{"formula": "Cu₂HgRuSe₄", "sg": "I4̄2m, #121", "xc": "r²SCAN+rVV10", "atomic volume [A^3/atom]": 22.3}
{"formula": "AlCu₅Te₄", "sg": "P4̄2m, #111", "xc": "DFT (r2SCAN)", "atomic volume [A^3/atom]": 22.4}
{"formula": "zincblende CuI", "xc": "DFT (r2SCAN)", "atomic volume [A^3/atom]": 27.2, "expt.": "volume = 27.74 Å³/atom (diffraction)"}
{"formula": "C₂Ta₂Zr", "sg": "P3m1, #156", "case": "no spin", "xc": "DFT (r2SCAN)", "atomic volume [A^3/atom]": 13.6}
{"formula": "InGaO", "sg": "P21/c", "xc": "DFT (r2SCAN)", "atomic volume [A^3/atom]": 19.4}
{"formula": "InO₃Ti", "sg": "P2/m, #10", "xc": "r²SCAN+U", "atomic volume [A^3/atom]": 13.1}
{"formula": "BiMgNi₂", "sg": "Amm2, #38", "xc": "r²SCAN+rVV10", "atomic volume [A^3/atom]": 17.2}
{"formula": "AgMo₃O₁₄P₂", "sg": "P2₁/m, #11", "xc": "r²SCAN+U", "atomic volume [A^3/atom]": 12.8, "expt.": "volume = 12.81 Å³/atom (diffraction)"}
{"formula": "Au₂CuF₁₄Fe₂", "sg": "P1̄, #2", "xc": "r²SCAN+rVV10", "atomic volume [A^3/atom]": 15.2}
{"formula": "Pt5Ge2As3", "sg": "Pnma", "case": "no spin", "xc": "r²SCAN+rVV10", "atomic volume [A^3/atom]": 17.4}
{"formula": "B₃Y₇", "sg": "P3, #143", "xc": "DFT (r2SCAN)", "atomic volume [A^3/atom]": 24.3}
{"formula": "B₂BeN₂O", "sg": "P3m1, #156", "xc": "DFT (r2SCAN)", "atomic volume [A^3/atom]": 6.2}
{"formula": "AlO₄V", "sg": "P2/c, #13", "xc": "DFT (r2SCAN)", "atomic volume [A^3/atom]": 9.1}
{"formula": "F₃Mn", "sg": "Pm3̄m, #221", "xc": "r²SCAN+U", "atomic volume [A^3/atom]": 14.1, "expt.": "F3Mn (C2/c): volume = 12.55 Å³/atom (diffraction)"}
{"formula": "Mg₃N₃Sc", "sg": "R3̄, #148", "xc": "DFT (r2SCAN)", "atomic volume [A^3/atom]": 12.2}
{"formula": "CaO₆Pd₂Se", "sg": "P2₁/m, #11", "xc": "DFT (r2SCAN)", "atomic volume [A^3/atom]": 14.0}
{"formula": "Au₂CmBr₅", "sg": "P1̄, #2", "xc": "r²SCAN+rVV10", "atomic volume [A^3/atom]": 30.8}
{"formula": "Ba2Mn2OSe2F2", "sg": "I4/mmm", "xc": "DFT (r2SCAN)", "atomic volume [A^3/atom]": 19.9}
{"formula": "Mn2WGa", "sg": "Fm-3m", "xc": "DFT (r2SCAN)", "atomic volume [A^3/atom]": 14.2}
{"formula": "CrGeTm", "sg": "Amm2, #38", "xc": "DFT (r2SCAN)", "atomic volume [A^3/atom]": 19.5}
{"formula": "NiTi", "sg": "Cc, #9", "xc": "DFT (r2SCAN)", "atomic volume [A^3/atom]": 13.3, "expt.": "NiTi (P21/m): volume = 13.69 Å³/atom (diffraction)"}
{"formula": "CuPd₅V₄", "sg": "P4/m, #83", "xc": "DFT-PBEsol", "atomic volume [A^3/atom]": 13.5}
{"formula": "Mn₅Nb₂Ti₃", "sg": "Cm, #8", "xc": "DFT (r2SCAN)", "atomic volume [A^3/atom]": 14.9}
{"formula": "cubic B₇IMn₃O₁₃ boracite", "xc": "r²SCAN+U", "atomic volume [A^3/atom]": 9.7, "expt.": "B7IMn3O13 (Pca21): volume = 9.79 Å³/atom (diffraction)"}
{"formula": "B₄MnW₂", "sg": "Immm, #71", "xc": "DFT-PBEsol", "atomic volume [A^3/atom]": 9.1}
{"formula": "AsFrRb₂", "sg": "Cmcm, #63", "xc": "DFT (r2SCAN)", "atomic volume [A^3/atom]": 40.9}
{"formula": "LiNiO₄Ru", "sg": "Imma, #74", "xc": "r²SCAN+U", "atomic volume [A^3/atom]": 10.6}
{"formula": "CrFeNi2", "sg": "P-1", "xc": "DFT (r2SCAN)", "atomic volume [A^3/atom]": 11.6}
{"formula": "CoGa₂Se₃", "sg": "C2/m, #12", "xc": "r²SCAN+rVV10", "atomic volume [A^3/atom]": 21.5}
{"formula": "SrGaS3", "sg": "C2", "xc": "DFT (r2SCAN)", "atomic volume [A^3/atom]": 24.1}
{"formula": "CrLaO₆Y", "sg": "P1̄, #2", "xc": "DFT (r2SCAN)", "atomic volume [A^3/atom]": 13.5}
{"formula": "AuHfTiO5", "sg": "Cmmm", "xc": "r²SCAN+U", "atomic volume [A^3/atom]": 12.8}